formula; symmetry; case; method; remark; result; experimental value
titanium tin carbide (Ti₃SnC); Pm3̄m; -; DFT-r2SCAN; -; volume 15.1 Å³ per atom; -
(100) intermetallic Sc₃Pd₇ surface; C2/m; 7.0 Å thin film; DFT-PBEsol; doubtful; density of states within about 0.2 eV of the Fermi level 0.535 states/eV per atom; -
Ruddlesden-Popper dibarium stannate; -; -; DFT-r2SCAN; -; volume 16.5 Å³ per atom; volume 16.17 Å³/atom (diffraction)
K2LiGaAs2; Cmce; (110) surface, 9.6 Å film; DFT-r2SCAN; -; electron affinity 2.03 eV; -
cobalt chromium phosphide (CoCrP₂); P2₁/m; (001)-oriented surface, 11.6 Å thin film; DFT-r2SCAN; doubtful: the cells may be in different spin or electronic states, so their differences needn't come from the stated change; work function 5.33 eV; -
NaLi₃C₄N₄; Pm; -; DFT (LDA); doubtful: it includes the strain energy of another functional's geometry; energy of mixing from LiCN and NaCN in the Pnma structure 3.956 meV/atom; -
(101̄0) intermetallic TiCu₂ surface; P6/mmm; 7.3 Å thin film; r²SCAN+D3(BJ)-ATM; -; calculated band gap 0.00 eV; -
Ta8Mo; I4/mmm; (100) surface, 14.7 Å film; SG4; -; density of states within about 0.2 eV of the Fermi level 0.922 states/eV per atom; -